Calculated properties

Experimentally, CdSO4 (Pmn21) has a volume of 12.12 Å³/atom (diffraction). At the DFT-LDA level, α-CdSO4 shows a mean atomic volume of 11.6 Å³ per atom.
Experiment gives CuCrO2 (R-3m) a highest zone-centre phonon of 703 cm⁻¹ (3-layer polytype, powder, Raman). According to BEEF-vdW, delafossite CuCrO2 (remark: without LO-TO splitting) has a top zone-centre optical mode of 639 cm-1.
At the r2SCAN0 level, Cs2W3O9(TeO3) (P63, #173) shows a calculated band gap of 5.12 eV.
According to PBE0, the potassium zinc tin selenide K2ZnSn2Se6 (P4/ncc, #130) has a calculated smallest valence-to-conduction band separation at the same k-point of 3.33 eV.
Experiment gives BaCu2GeS4 (P3121) a band gap of 2.47 eV (powder). According to an optimally tuned hybrid with spin-orbit coupling, BaCu2GeS4 (P3121, #152) (r²SCAN-relaxed geometry) has a calculated smallest valence-to-conduction band separation at the same k-point of 2.68 eV.
Measurements on Cu2MnIn (Fm-3m) find a volume of 15.02 Å³/atom (diffraction). According to DFT-LDA, intermetallic Cu2MnIn (Fm-3m, #225) has a mean atomic volume of 13.5 Å³ per atom.
When YPtSb (F-43m) is measured, the band gap is 0.16 eV (high-temperature resistivity). According to HISS, YPtSb (F-43m) (on the r2SCAN structure) has a calculated smallest valence-to-conduction band separation at the same k-point of 0.98 eV.
Experimentally, Tl3AsS4 (Pnma) has a band gap of 1.8 eV. At the r2SCAN+D4 level, Tl3AsS4 (Pnma) shows a calculated smallest valence-to-conduction band separation at the same k-point of 1.86 eV.